Calculated properties

vacancy-ordered double perovskite Cl6Cs2Sn, (001) biaxial strain, ε = -0.5% by DFT-LDA (remark: doubtful) => hole effective mass (harmonic mean over directions) 1.718 m_0
rock-salt CaO, under uniaxial strain of -0.8% in the [111] direction by DFT-LDA => hole effective mass (harmonic mean over directions) 0.814 m_0
MgHgS2 (P-4m2), +2% biaxial strain in the (001) plane by r2SCAN meta-GGA => hole effective mass (harmonic mean over directions) 0.417 m_0, E_strained − E_unstrained 2.710 meV/atom, mean in-plane stress (negative in compression) 0.902 GPa
AlN3ScY (P3m1) by DFT-LDA (remark: doubtful: the gap is so narrow that the bands may be inverted) => hole effective mass (harmonic mean over directions) 0.426 m_0
cubic BN, (110) biaxial strain, ε = -2% by DFT (PBEsol) => hole effective mass (harmonic mean over directions) 0.522 m_0, E_strained − E_unstrained 16.08 meV/atom, mean in-plane stress (negative in compression) -22.19 GPa
wurtzite AlN (P63mc), (0001) biaxial strain, ε = +2% by DFT (PBE) => hole effective mass (harmonic mean over directions) 0.637 m_0, E_strained − E_unstrained 11.19 meV/atom, mean in-plane stress (negative in compression) 8.258 GPa
InN3Y2 (P-3m1), with the lattice vectors of Sc2InN3 by DFT (PBE) => hole effective mass (harmonic mean over directions) 0.406 m_0
GaAlN2 (R3m) by DFT-LDA => hole effective mass (harmonic mean over directions) 0.502 m_0
KI (Fm-3m) by r2SCAN+D4 => hole effective mass (harmonic mean over directions) 1.080 m_0
PbTa2O6 (P-31m) by DFT-LDA => hole effective mass (harmonic mean over directions) 0.660 m_0, Hill shear modulus 48.96 GPa, Hill Young's modulus E_H 128.4 GPa, elastic constant C11 261.7 GPa, elastic constant C12 138.6 GPa
Ca2P2Zn (I4/mmm) by TASK => hole effective mass (harmonic mean over directions) 0.461 m_0
lonsdaleite Si, under 2 GPa pressure by revPBE => hole effective mass (harmonic mean over directions) 0.264 m_0; vs experiment: Si (Fd-3m) at ambient pressure: hole mass = 0.49 m_e (300 K)
KLiTe (P4/nmm), at 2 GPa by mBJ+SOC (remark: doubtful) => hole effective mass (harmonic mean over directions) 0.798 m_0
KTaO3 (Pm-3m), at 10 GPa by DFT (PBE) (remark: doubtful) => hole effective mass (harmonic mean over directions) 1.368 m_0
matlockite-type CaClF by DFT (PBEsol) (remark: doubtful) => hole effective mass (harmonic mean over directions) 1.467 m_0
zinc-blende AsGa (F-43m), (111) biaxial strain, ε = -4.5% by r2SCAN+rVV10 => hole effective mass (harmonic mean over directions) 0.148 m_0, E_strained − E_unstrained 55.59 meV/atom, mean in-plane stress (negative in compression) -9.414 GPa; vs experiment: unstrained AsGa (F-43m): hole mass = 0.48 m_e (density-of-states)
Na2Te (Fm-3m), under 2 GPa pressure by DFT (PBE) => hole effective mass (harmonic mean over directions) 0.634 m_0
tetragonal BaO2, under 10 GPa pressure by PBE+D3(BJ) => hole effective mass (harmonic mean over directions) 2.740 m_0
AlCaHSi (P3m1) by rev-vdW-DF2 => hole effective mass (harmonic mean over directions) 0.317 m_0
B3 OZn, under 10 GPa pressure by GLLB-SC => hole effective mass (harmonic mean over directions) 0.636 m_0; vs experiment: OZn (wurtzite, P63mc) at ambient pressure: hole mass = 0.59 m_e (single value)
antifluorite K2Te by DFT (PBE) (remark: doubtful) => hole effective mass (harmonic mean over directions) 2.523 m_0
cubic CdS (F-43m), (111) biaxial strain, ε = -2.25% by DFT-LDA => hole effective mass (harmonic mean over directions) 0.284 m_0, E_strained − E_unstrained 8.232 meV/atom, mean in-plane stress (negative in compression) -2.457 GPa; vs experiment: unstrained CdS (wurtzite, zincblende): hole mass = 0.8 m_e (300 K)
NaCl-type SSr by optB88-vdW => hole effective mass (harmonic mean over directions) 0.522 m_0
δ-AlHO2 (Pmn21), (001) biaxial strain, ε = +1.5% by DFT (PBEsol) => hole effective mass (harmonic mean over directions) 1.096 m_0, Hill shear modulus 141.2 GPa, Hill Young's modulus E_H 327.9 GPa, E_strained − E_unstrained 3.905 meV/atom, mean in-plane stress (negative in compression) 6.062 GPa; vs experiment: unstrained AlHO2 (Pmn21): shear modulus = 145.2 GPa (single crystal, Brillouin scattering)